SCAN+rVV10 predicts that ordered Sn₀.₅Ge₀.₅Se (space group C2/m) has an average volume per atom of 24 Å^3/atom. r2SCAN+D3(BJ) predicts that ordered InSe₀.₇₅S₀.₂₅ (space group P3m1) has an average volume per atom of 29 Å^3/atom. In experiments on Au3Cd (P4/mmm), the volume is 17.46 Å³/atom (diffraction). PET-OMat-S (machine-learned potential) predicts that Au3Cd (space group I4/mmm) has an average volume per atom of 19 Å^3/atom. DFT-PBEsol predicts that intermetallic WCu₈ (space group I4/mmm) has an average volume per atom of 12 Å^3/atom.